DFT results

LDA (VWN) predicts that the Hf-Ti-Pt-In compound HfTiPt₉In [I4/mmm, no. 139] (at 2 GPa) has an electronic DOS in a window of about ±0.4 eV centered on the Fermi energy of 0.412 states/eV per atom.
HSE06 gives Sr₂HgAsSb [Cmc2₁, no. 36] (-0.5% biaxial strain in the (001) plane) a theoretical E_gap of 0.47 eV.
PBEsol predicts that Rh2NiCuAl4 [Amm2] (on the lattice of Co2NiCuAl4) has a θ_D from elastic constants of 532.5 K.
r²SCAN predicts that PbSi₇C₃Ge₅ [R3m, no. 160] has a cell volume per atom of 18.1 Å^3/atom.
RPA@r2SCAN predicts that Mg₂GeSiN₄ [I4̄2m, no. 121] has a heat of formation of -0.90 eV per atom.
PBEsol+DMFT gives the niobium telluride Nb₃Te₂ [I4/mmm, no. 139] a maximum dynamically screened moment of a d shell in the paramagnetic state of 0.064 μB, a maximum equal-time d-shell moment of 1.748 μB and a quasiparticle mass renormalization of 1.097.
LDA predicts that a sheet of Sn4Se3Te (+1.5% biaxial strain in its plane) has an electron affinity (EA) of 3.73 eV.
SOGGA predicts that Ta2Pt3 [Cmcm] has a cell volume per atom of 15.7 Å^3/atom.
WC gives Rb₂InGaAs₂O [Cm, no. 8] (remark: doubtful) a m_h* (harmonic average over directions) of 0.310 m_0.
r²SCAN predicts that Cd₄STe₃ [P4̄3m, no. 215] (on the lattice of Hg4STe3) has a mean nearest-neighbour distance of 2.700 Å and a ⟨d⟩ from the Cd site to its 4 NNs of 2.784 Å.
HSE06 predicts that CsGeO₆Br [P312, no. 149] (remark: doubtful) has a m_h* (harmonic average over directions) of 5.841 m_0.
PBEsol predicts that TiV2Mn [Fm-3m] (on the lattice of TiV2Mo) has an electronic DOS in a window of about ±0.2 eV centered on the Fermi energy of 1.596 states/eV per atom, an average v_F of 3.205 10⁵ m/s, a spin polarization near E_F of -3.90 %, a Voigt–Reuss–Hill shear modulus of 29.91 GPa, a Hill-averaged Young's modulus of 81.88 GPa and an elastic stiffness constant C11 of 183.5 GPa.
HSE06 predicts that LiYbSe2 [R-3m] has a θ_D from elastic constants of 251.8 K.
MACE-MPA-0 (machine-learned potential) predicts that LuWN3 [C2/m] (remark: doubtful: it relaxed to a cell whose proportions differ from the given one's by over 8%; without LO-TO splitting) has a highest optical phonon frequency at Γ of 924 cm-1.
MS-PBEl gives the Fe-Pd-Pt-Au compound FePdPtAu₅ [Pmm2, no. 25] (remark: not the ground state; doubtful: it includes the strain energy of another functional's geometry) a heat of formation of 0.00 eV per atom.
PBEsol predicts that Cd4SnTe5 [Imm2] has a cell volume per atom of 36.2 Å^3/atom.
OFR2 gives the Ta-Al compound TaAl₂ [Pnma, no. 62] (remark: doubtful: it includes the strain energy of another functional's geometry) a heat of formation of -0.29 eV per atom.
PBEsol gives MgAg₂SiTe₄ [I4̄2m, no. 121] (-0.5% uniaxial strain along [110]) a m_h* (harmonic average over directions) of 0.212 m_0, an E(ε) − E(0) of 0.100 meV atom⁻¹ and an applied uniaxial stress (σ > 0 for tension) of -0.203 GPa.
PBEsol predicts that the iron copper silicide FeCuSi [P6₃/mmc, no. 194] (remark: not the ground state) has a ρ_calc of 7.381 g cm⁻³, a mean nearest-neighbour distance of 2.339 Å, a cell length a of 3.934 Å, a c-axis lattice parameter of 4.952 Å and a ⟨d⟩ from the Cu site to its 11 NNs of 2.480 Å.
WC predicts that the magnesium gold antimonide MgAuSb [P6₃mc, no. 186] has a theoretical E_gap of 0.00 eV.
LDA predicts that the Ag-Cu-In compound AgCu₂In₅ [Cm, no. 8] (-2.4% biaxial strain in the (001) plane, other dimensions held) (remark: doubtful: the k-mesh, or the interpolation on it, may be too coarse) has an electronic DOS in a window of about ±0.2 eV centered on the Fermi energy of 0.322 states/eV per atom.
MACE-MPA-0 (machine-learned potential) gives Fe2Pd3Pt2Ni [Pmm2] a heat of formation of -0.09 eV per atom.
PET-MAD-S 1.6+D3(BJ) (machine-learned potential) gives naquite (FeSi) (+3% uniaxial strain along [110]) a cell volume per atom of 10.7 Å^3/atom.
SCC-DFTB+LJ (tight binding) predicts that C₂₀H₂₀S₂ [P1̄, no. 2] (at 2 GPa) (remark: doubtful) has a m_h* (harmonic average over directions) of 6.750 m_0.
HSE06+D3 predicts that C₁₂H₈O₂S [C2/c, no. 15] (at 0.5 GPa) has a cell volume per atom of 10.1 Å^3/atom. Measurements on C12H8O2S (C2/c) at ambient pressure find a volume of 10.61 Å³/atom (173 K, diffraction).
PET-MAD-S 1.6 (machine-learned potential) gives the Hg-Cu compound HgCu₅ [Amm2, no. 38] (remark: without LO-TO splitting) a highest optical phonon frequency at Γ of 220 cm-1.
rigid-ion Morse (force field) gives SnO2 [I4/m] (+1.12% shear strain between [100] and [001]) an E(ε) − E(0) of 0.457 meV atom⁻¹ and a shearing stress of 0.869 GPa.
AM05 predicts that RuAl2 [I4/mmm] (+2% uniaxial strain along [110]) has a cell volume per atom of 13.8 Å^3/atom.
LDA gives the Mn-Pd-Al compound Mn₂Pd₃Al [P4mm, no. 99] (spins ferromagnetic) an electronic DOS in a window of about ±0.4 eV centered on the Fermi energy of 0.610 states/eV per atom, a spin polarization near E_F of -8.08 % and a maximum site-projected spin moment of 3.598 μB.
r2SCAN+rVV10 predicts that Mo2AuSe4 [Fd-3m] (remark: not the ground state) has a cell volume per atom of 22.8 Å^3/atom.
PBEsol gives Cu₄ZnCdSi₂S₄Se₄ [P1, no. 1] (+1% uniaxial strain along [010]) a m_h* (harmonic average over directions) of 0.348 m_0, an E(ε) − E(0) of 0.490 meV atom⁻¹ and an applied uniaxial stress (σ > 0 for tension) of 0.836 GPa.
r²SCAN gives the lutetium iridium iron boride LuIrFeB₂ [I4̄m2, no. 119] an electronic DOS in a window of about ±0.2 eV centered on the Fermi energy of 0.438 states/eV per atom.